Simulation summary

Ag7 Pd2 in I4/mmm was studied in DFT-PBEsol, where its volume equals 16.1 Å³ per atom.
Sr2PtNiO6 in R-3 was studied in DFT-PBEsol, where its volume equals 11.6 Å³ per atom.
Within r2SCAN+SOC, Al3 Ga1 La2 Pd4 in P-4m2 (uniaxially strained by -2.4% along [001]) is found to have a volume of 19.6 Å³ per atom.
Within DFT-r2SCAN, Al8 Ni3 Rh3 Ru2 in P4/mmm is found to have a volume of 12.7 Å³ per atom.
Within r2SCAN+rVV10, Nb1 Ni3 in Pmmn (uniaxially strained by -1% along [100]) is found to have a volume of 11.9 Å³ per atom. In the lab, unstrained Nb1 Ni3 (Pmmn) shows a volume of 12.32 Å³/atom (diffraction).
Within DFT-HSE06, Cr1 Pt2 in Cm (remark: doubtful) is found to have a volume of 15.4 Å³ per atom.
Within PET-OMat-S (machine-learned potential), Al1 C2 Ga1 Ti4 in P-6m2 is found to have a volume of 13.9 Å³ per atom.
Within DFT (LDA), Br in Cmce is found to have a volume of 26.7 Å³ per atom. Measurements on it find a volume of 31.89 Å³/atom (5 K, diffraction).
Ga1 O5 Sr1 Ta1 in C2/c (uniaxially strained by +1.5% along [010]) was studied in DFT-PBEsol, where its volume equals 13.7 Å³ per atom.
Within DFT-PBEsol, Ag1 Sc1 Se2 in P-3m1 is found to have a volume of 20.8 Å³ per atom.
Ge1 O3 Sn1 in Cmcm was studied in optB88-vdW (remark: doubtful: it relaxed to a cell whose proportions differ from the given one's by over 8%), where its volume equals 12.9 Å³ per atom.
Within DFT-HSE06, Ba2 O3 Zn1 in P-3m1 is found to have a volume of 16.7 Å³ per atom. In experiments on Ba2 O3 Zn1 (C2/c), the volume is 17.36 Å³/atom (diffraction).
Ba1 Cu1 Zn2 in Cmcm was studied in PET-OMat-S (machine-learned potential), where its volume equals 23.3 Å³ per atom.
Al4 Lu1 Nb2 in I4/mmm was studied in vdW-DF2, where its volume equals 19.0 Å³ per atom.
NaCl-type InAs (P = 3 GPa) was studied in DFT (LDA), where its volume equals 21.1 Å³ per atom. In the lab, InAs (F-43m) at ambient pressure shows a volume of 27.79 Å³/atom (diffraction).
Within PET-OMat-S (machine-learned potential), Bi2 F8 Fe1 in C2/m is found to have a volume of 15.2 Å³ per atom.
Within DFT-PBEsol, Ba2 Mg4 Ni1 Pt1 in Pm is found to have a volume of 25.2 Å³ per atom.
Co4 Pt1 Rh3 in R3m (P = 10 GPa) was studied in DFT-r2SCAN, where its volume equals 12.3 Å³ per atom.
Ag2 O4 Pb1 Si1 in I-4 (P = 8 GPa) was studied in DFT-r2SCAN, where its volume equals 13.4 Å³ per atom.
Within DFT-PBEsol, K2MgC2O6 in R-3m is found to have a volume of 12.0 Å³ per atom.
LaAuO2 in Pnnm was studied in MACE-MPA-0 (machine-learned potential), where its volume equals 17.4 Å³ per atom.
ordered Si0.125Ge0.875 in Cm was studied in DFT-PBEsol, where its volume equals 22.5 Å³ per atom.
Ir1 Rh1 Si2 in P21/m (biaxially strained by +0.5% in the (010) plane) was studied in SevenNet-l3i5 (machine-learned potential), where its volume equals 14.2 Å³ per atom.
Within DFT-HSE06, Hg2 Mg3 S1 Te4 in R3m (uniaxially strained by +1% along [1-100]) is found to have a volume of 32.2 Å³ per atom.
Within rev-vdW-DF2, Cl6 Ga1 Tl1 in C2 is found to have a volume of 25.6 Å³ per atom.
Ti2TaMoC3 in P-1 (+1% biaxial strain in the (010) plane) was studied in DFT-HSE06, where its volume equals 11.7 Å³ per atom.
Within N12, Al2 Ti1 in Cmmm is found to have a volume of 15.4 Å³ per atom. Experimentally, Al2 Ti1 (Cmmm) has a volume of 16.09 Å³/atom (diffraction).
Fe1 Mn1 in Pm-3m was studied in DFT-PBEsol, where its volume equals 10.8 Å³ per atom.
Within HSE06+D3, WMoSe4 in Amm2 is found to have a volume of 20.3 Å³ per atom.
Within DFT-PBEsol, In1 Ni1 Y1 in C2/m is found to have a volume of 20.1 Å³ per atom.
Within DFT-PBEsol, Cd3 Mg3 S4 Se2 in P3m1 is found to have a volume of 24.8 Å³ per atom.
Ta2MoMn in Fm-3m was studied in rSCAN, where its volume equals 15.4 Å³ per atom.